First-principles data

LaLuAl2O6 (I-42m, #121), P = 6 GPa by DFT (PBE) => volume change -2.908 %
tellurium dioxide (TeO2) (P42/mnm, #136) by DFT (PBEsol) => softest optical mode frequency at q = 0 (negative if unstable) -259.8 1/cm
ZnSiS3 (Cc, #9), uniaxial strain ∥ [001]: +1.5% by DFT (PBEsol) => energy difference ΔE with respect to the unstrained lattice 1.173 meV atom⁻¹, uniaxial stress σ (positive in tension) 1.315 GPa
Y2InGaSe6 (P-3m1, #164) by DFT (r2SCAN) => enthalpy of formation -1.1 eV per atom
VWSe4 (Cmmm) by DFT (PBEsol) => electronic density of states near the Fermi level (within about 0.2 eV) 0.787 states/eV per atom, electron spin polarization in an energy window around EF 10.34 %, max. atomic spin moment ms 0.348 μB
Sr3HfTi2O9 (P-3m1, #164), (0001) biaxial strain, ε = +3% by DFT (PBEsol) (remark: without LO-TO splitting) => top zone-centre optical mode 802 1/cm
Gd5Co6In11 (Cmmm, #65) by PBE+U => computed band gap on the k-point mesh, which may exceed the true gap (0 if below 0.1 eV) 0.00 eV
mercurous bromide (HgBr) (I4/mmm, #139), uniaxial strain ∥ [100]: +1.6% by DFT (LDA) => computed direct band gap 2.496 eV
ZnPtF6 (R-3, #148), uniaxial strain ∥ [11-20]: -1% by DFT (PBEsol) (remark: doubtful) => conduction-band effective mass 2.78 m0
magnesium metagermanate (MgGeO3) (P4mm, #99) by PBE+D3(BJ) (remark: doubtful) => hole effective mass (harmonic mean over directions) 1.171 m0
L12 scandium trialuminide by DFT (LDA) => compression modulus 93 GPa; vs experiment: bulk modulus = 91.5 GPa (L12 ordered cubic, 298 K)
ZrSi2O6 (C222, #21), (001) biaxial strain, ε = -2.4% by DFT (PBEsol) => volume 17 Å3/atom
ScHF2 (P4/mmm, #123) by DFT (PBEsol) => volume 16 Å3/atom
Ba2RuNbO6 (P4/mmm, #123), (110) plane strained biaxially by +2.4%, remaining dimensions unchanged by DFT (PBE) => mean nearest-neighbour (NN) spacing 2.202 Å, smallest first-neighbour distance of oxygen 1.997 Å, distance from O to its farthest first-shell neighbor 2.148 Å
Li2PdCrO4 (C2/m, #12) by DFT (r2SCAN) => max. atomic spin moment ms 2.810 μB
NbW3S8, sheet, uniaxial ε = -1.2% along the shortest lattice translation by DFT (PBEsol) => in-plane strain perpendicular to the loading direction 0.273 %
BaPbSn2S4 (C2/m) by DFT (PBEsol) => a-axis length 13.88 Å, unit cell dimension b 4.206 Å, lattice parameter c 7.400 Å, density 5.558 g cm⁻³, mean nearest-neighbour (NN) spacing 2.856 Å, lattice parameter β (conventional cell) 100.7 °
C14 Laves phase TiFe2 (P63/mmc, #194), (0001) biaxial strain, ε = -1.6% by EAM (force field) => volume 13 Å3/atom; vs experiment: unstrained TiFe2 (P63/mmc): volume = 13.00 Å³/atom (diffraction)
Ti5Te4 (I4/m, #87) by DFT (PBE) => a-axis length 10.21 Å, lattice parameter c 3.722 Å, density 6.418 g cm⁻³, mean nearest-neighbour (NN) spacing 2.798 Å, smallest first-neighbour distance of titanium 2.783 Å, distance from Ti to its farthest first-shell neighbor 2.948 Å; vs experiment: a = 10.164, c = 3.772 Å (diffraction)
RbAuC2N2 (R-3), +1.6% biaxial strain in the (0001) plane, other dimensions held by revPBE => energy difference ΔE with respect to the unstrained lattice 0.751 meV atom⁻¹, average in-plane normal stress (+ tensile, − compressive) 0.239 GPa
Si5GeP8 (Pm, #6) by DFT (PBE) => volume 21 Å3/atom
CdSnO2 (P4/nmm, #129) by DFT (LDA) => electronic density of states near the Fermi level (within about 0.2 eV) 0.199 states/eV per atom
Mg4SeTe3 (Cm), +3% biaxial strain in the (001) plane by mBJ => computed direct band gap 2.868 eV
Ti2TaC2Si (P63mc, #186), (0001) plane strained biaxially by +2.25%, remaining dimensions unchanged by DFT (PBE) => electronic density of states near the Fermi level (within about 0.4 eV) 0.355 states/eV per atom, average in-plane normal stress (+ tensile, − compressive) 9.038 GPa
tantalum pentoxide (Ta2O5) (Pbam, #55) by SevenNet-l3i5+D3(BJ) (machine-learned potential) => enthalpy of formation -2.7 eV per atom; vs experiment: Ta2O5 (β, orthorhombic): formation enthalpy = -2045.3 kJ/mol
WMo (Imma, #74), starting space group Imma by revPBE => electronic density of states near the Fermi level (within about 0.2 eV) 0.521 states/eV per atom, average vF 7.525 10⁵ m/s
Pb3HfNb2O9 (Cmmm, #65), lattice fixed to that of Pb3HfTi2O9 by DFT (PBE) => electronic density of states near the Fermi level (within about 0.4 eV) 0.306 states/eV per atom
LuMnSi3 (P63/mmc) by DFT (PBE) => max. atomic spin moment ms 1.220 μB
KTiH3 (Pm-3m, #221), lattice fixed to that of KVH3 by DFT (r2SCAN) => max. atomic spin moment ms 1.437 μB
Ti4Ni4GeSi3 (Pm, #6), P = 16 GPa by DFT (PBEsol) => a-axis length 5.953 Å, unit cell dimension b 3.553 Å, lattice parameter c 6.836 Å, density 6.696 g cm⁻³, mean nearest-neighbour (NN) spacing 2.329 Å, smallest first-neighbour distance of germanium 2.286 Å
δ-WN (P-6m2), +1.2% biaxial strain in the (0001) plane by DFT (PBE) => softest optical mode frequency at q = 0 (negative if unstable) 434.4 1/cm
Ga6AlP4As3 (R3m, #160) by DFT (PBEsol) => density 4.438 g cm⁻³, mean nearest-neighbour (NN) spacing 2.380 Å, a-axis length 3.915 Å, lattice parameter c 67.14 Å, mean distance between the gallium site and the 4 closest atoms 2.401 Å